{"formula": "Sn3SeS", "sg": "#63", "xc": "HSE06", "mean atomic volume [Å^3/atom]": 26}
{"formula": "davemaoite (CaSiO3)", "sg": "#221", "case": "+1.5% biaxial strain in the (110) plane", "lab value": "unstrained CaSiO3 (P-1): volume = 13.36 Å³/atom (diffraction)", "xc": "B1WC", "mean atomic volume [Å^3/atom]": 9}
{"formula": "Sn3Si2Ge", "sg": "#44", "case": "-0.5% biaxial strain in the (001) plane", "xc": "LDA", "mean atomic volume [Å^3/atom]": 26}
{"formula": "Mo2AlC MAX phase", "xc": "TM", "mean atomic volume [Å^3/atom]": 13}
{"formula": "In2Ga3As3Bi2", "sg": "#160", "xc": "r²SCAN", "mean atomic volume [Å^3/atom]": 29}
{"formula": "ordered Cd0.75Zn0.25Se0.25Te0.75", "sg": "#25", "xc": "GGA-PBEsol", "mean atomic volume [Å^3/atom]": 31}
{"formula": "PdTeSe", "sg": "#156", "xc": "SCAN", "mean atomic volume [Å^3/atom]": 22}
{"formula": "PtAg3", "sg": "#221", "case": "+3% uniaxial strain along [111]", "xc": "MS-PBEl", "mean atomic volume [Å^3/atom]": 17}
{"formula": "ordered InSbTe0.5S1.5Se", "sg": "#6", "xc": "rVV10", "mean atomic volume [Å^3/atom]": 29}
{"formula": "delta-GaSe", "case": "+1% uniaxial strain along [11-20]", "lab value": "unstrained GaSe (P63mc): volume = 24.41 Å³/atom (diffraction)", "xc": "r2SCAN+D3(BJ)", "mean atomic volume [Å^3/atom]": 25}
{"formula": "CdBr2", "sg": "R-3m", "xc": "r2SCAN+D4", "mean atomic volume [Å^3/atom]": 29}
{"formula": "ScYAlN3", "sg": "#164", "xc": "r²SCAN", "mean atomic volume [Å^3/atom]": 11}
{"formula": "LaZrN2I", "sg": "#11", "case": "at 2 GPa", "xc": "r²SCAN", "mean atomic volume [Å^3/atom]": 23}
{"formula": "Sn2PbSSeTe", "sg": "I4mm", "xc": "GAM", "mean atomic volume [Å^3/atom]": 33}
{"formula": "KHI2", "sg": "I4/mcm", "xc": "rSCAN", "mean atomic volume [Å^3/atom]": 35}
{"formula": "TiAu5", "sg": "#65", "xc": "r²SCAN", "mean atomic volume [Å^3/atom]": 17}